MgPbF6 in R-3 by r2SCAN+rVV10 => separation ΔE between the top valence band and the next lower band at the hole band edge 0.14 eV, smallest separation ΔE_min to the next band for near-edge hole states 0.00 eV
ZnTe, doped with 10^19.3 cm⁻³ P, grown at 650 °C with anion share 1 by VASP (PBEsol) => log₁₀ of the hole density in cm⁻³ 19.31, acceptor level E_A 0.0447 eV, log₁₀(compensating charge density/cm⁻³) 13.2, supersaturation expressed as a chemical potential difference 0.136 eV
Cu3Rh5 in R-3m by r2SCAN => formation enthalpy 0.03 eV/atom
Bi2Cs3Cl9 in R3m by DD-r2SCANH with spin-orbit coupling => DD-r²SCANH E_g(min. direct) − E_g(fundamental) 0.36 eV
ErNiSb in P4/nmm by r2SCAN (remark: 4f moments left out) => magnetic moment per atom 0.00 μB per atom
LiSi5BO12 in C2221 by r2SCAN => average volume per atom 19.4 Å³ per atom
GaS in R3m by HSE06+D3 => theoretical electronic band gap 2.18 eV [observed: GaS (3-layer polytype, R3m): band gap = 2.53 eV (nanostructure, optical)]
(20-1)-oriented NbP2 surface in C2/m by PET-MAD, on a structure that it relaxed and DFT didn't => E_ads(H) (MLIP relaxation and energy) -0.49 eV
Ni2UAs2 in P4/nmm by r2SCAN => average volume per atom 16.2 Å³ per atom
TiN gate on 2.9-nm-thick HfO2 and 0.4-nm-thick SiO2 with a capping plane containing 1 Al and 1 Y atoms and a contact plane containing 1 Pd and 1 Ru atoms by PBEsol rigid separation => ideal work of separation 6.90 J/m²
demicheleite-(Br) (BiSBr) in Pnma, (101) face by r2SCAN+rVV10 => VBM depth below vacuum 6.54 eV
YTlTe4 in P4/nbm by r2SCAN+rVV10 => crystallographic density D_x 6.76 g/cm³, signed distance to the hull of all other phases (positive above) 8 meV per atom, cohesive energy 3.61 eV/atom